Calculated properties

With PBEsol, we obtain for Sc3GaH12 (space group R-3m) an arithmetic mean of the Voigt and Reuss shear moduli of 7.80 GPa, an E_Hill of 21.18 GPa, a single-crystal elastic constant C11 of 46.65 GPa, a single-crystal elastic constant C12 of 18.01 GPa and a single-crystal elastic constant C13 of 7.08 GPa. With r2SCAN, we obtain for TiSiO4 (space group P-6m2) (remark: doubtful) a hole effective mass (harmonic mean over directions) of 1.707 m_e. Calculations on alpha-TeO2 with HSE06@PBE yield a calculated energy gap of 3.99 eV. In experiments on TeO2 (P41212), the optical gap is 3.5 eV. Calculations on IrMoO5 (space group Pmma) with PET-MAD-S 1.6 (machine-learned potential) (remark: without LO-TO splitting) yield an ω_max(Γ) of 824 1/cm. Calculations on Sr2MnBiO6 (space group Fm-3m) with r2SCAN yield a DOS within ~0.2 eV of E_F of 0.121 states/eV per atom, a spin polarization near the Fermi level of -11.16 % and a max. atomic spin moment m_s of 3.003 μB. Calculations on ordered Sn0.5Si0.5O2 (space group Cmmm) (+1% biaxial strain in the (001) plane) with PBE+D3 (remark: without LO-TO splitting) yield an ω_max(Γ) of 784 1/cm. Calculations on ordered AlAs0.75Sb0.25 (space group R3m) (+3.6% biaxial strain in the (10-10) plane) with HSEsol yield a calculated energy gap of 0.85 eV. With PBEsol, we obtain for SbTaO4 (space group Cmmm) an arithmetic mean of the Voigt and Reuss shear moduli of 61.56 GPa, an E_Hill of 163.7 GPa, a Poisson's ratio (Voigt–Reuss–Hill average) of 0.330, a longitudinal sound velocity v_l (polycrystalline) of 5.669 km s⁻¹ and a polycrystalline transverse sound velocity of 2.856 km s⁻¹. With r2SCAN, we obtain for ZnHgSSe (space group P3m1) (at 0.5 GPa) a hole effective mass (harmonic mean over directions) of 0.207 m_e. Calculations on spinel Hf3N4 with SevenNet-l3i5+D3(BJ) (machine-learned potential) yield a bulk modulus B_0 of 194 GPa. Experiment gives Hf3N4 (I-43d) a bulk modulus of 227 GPa (powder, compression measurements). Calculations on WCrO6 (space group P4/mmm) with MACE-MPA-0 (machine-learned potential) (remark: without LO-TO splitting) yield an ω_max(Γ) of 719 1/cm. Calculations on AgPbAs (space group P42/mmc) with PBEsol yield a single-crystal elastic constant C33 of 41.68 GPa and a single-crystal elastic constant C44 of 3.42 GPa. With MACE-MPA-0 (machine-learned potential), we obtain for Pb2NbSnO6 (space group P4mm) (remark: doubtful: it relaxed to a cell whose proportions differ from the given one's by over 8%) a cell volume per atom of 15.6 Å³ per atom. Calculations on InBP2 (space group R3m) with rev-vdW-DF2 yield a DOS within ~0.2 eV of E_F of 0.080 states/eV per atom. Calculations on InB3N4 (space group Imm2) with PBE (remark: doubtful: it includes the strain energy of another functional's geometry) yield a formation energy from the elements of -0.21 eV per atom. Calculations on SrCaAsI (space group Pmm2) with rev-vdW-DF2 yield a min. optical phonon freq. at Γ (imag. as negative) of 32.11 1/cm.